First-principles data

1. tetragonal potassium hexabromostannate [P4/mnc], -2.4% equibiaxial strain in (001): PBE volume 34.6 Å³ per atom
2. ordered In0.6Al0.4As [Cm]: MACE-MPA-0+D3(BJ) (machine-learned potential) volume 26.0 Å³ per atom
3. PtAg2 [I4/mmm]: EAM (force field) volume 15.9 Å³ per atom
4. Pt2PdNiGe4 [Pm], -1.5% uniaxial strain along [001]: PET-OMat-S (machine-learned potential) volume 16.0 Å³ per atom
5. WGa4 [Immm]: MACE-MPA-0 (machine-learned potential) (remark: doubtful: it relaxed to a cell whose proportions differ from the given one's by over 8%) volume 17.1 Å³ per atom
6. TiS [P63/mmc]: PBE volume 14.9 Å³ per atom [measured: volume = 15.18 Å³/atom (diffraction)]
7. CdZn3S2Se2 [Cmm2], +1.6% equibiaxial strain in (100): PBEsol volume 22.5 Å³ per atom
8. ordered Ga0.25Al0.75N [P3m1]: LDA volume 10.4 Å³ per atom
9. MgCd2Zn2O5 [C2/m]: MACE-MPA-0 (machine-learned potential) volume 11.5 Å³ per atom
10. PdAuSn2 [P-3m1]: PET-OMat-S (machine-learned potential) volume 22.2 Å³ per atom
11. ZnSnO2 [Imma]: PET-OMat-S (machine-learned potential) volume 18.8 Å³ per atom
12. GeSiCSn [R3m]: rVV10 volume 18.4 Å³ per atom
13. Cd2SeTe [R3m], -3.6% biaxial strain in the (0001) plane: SevenNet-0 (machine-learned potential) volume 31.9 Å³ per atom
14. AgZn3B [P6/mmm], at 6 GPa: PBE volume 13.3 Å³ per atom
15. Pb3S2Se [P31m]: PET-OMat-S (machine-learned potential) volume 34.5 Å³ per atom
16. Si6GeC5 [P31m]: r2SCAN volume 11.8 Å³ per atom
17. diamond-cubic Ge [Fd-3m]: rev-vdW-DF2 volume 24.1 Å³ per atom [measured: volume = 22.64 Å³/atom (298 K, diffraction)]
18. TaVS5 [Pm]: PBEsol volume 20.0 Å³ per atom
19. Sn2Ge2SeTe3 [Cm], uniaxially strained by -0.75% along [001]: PET-OMat-S (machine-learned potential) volume 29.6 Å³ per atom
20. NbSiC2 [P3m1]: PET-MAD-S 1.6 (machine-learned potential) volume 12.3 Å³ per atom
21. Sr2HfSnO6 [P4/mmm], at 12 GPa: PET-MAD-S 1.6 (machine-learned potential) volume 12.8 Å³ per atom
22. ordered Al1.5Ga0.5O3 [R3]: PET-OMat-S (machine-learned potential) volume 9.1 Å³ per atom
23. Ba2TiSnO6 [P4/mmm], -3% equibiaxial strain in (110): PBE volume 13.3 Å³ per atom
24. ZrWO5 [Pmn21]: LDA volume 14.1 Å³ per atom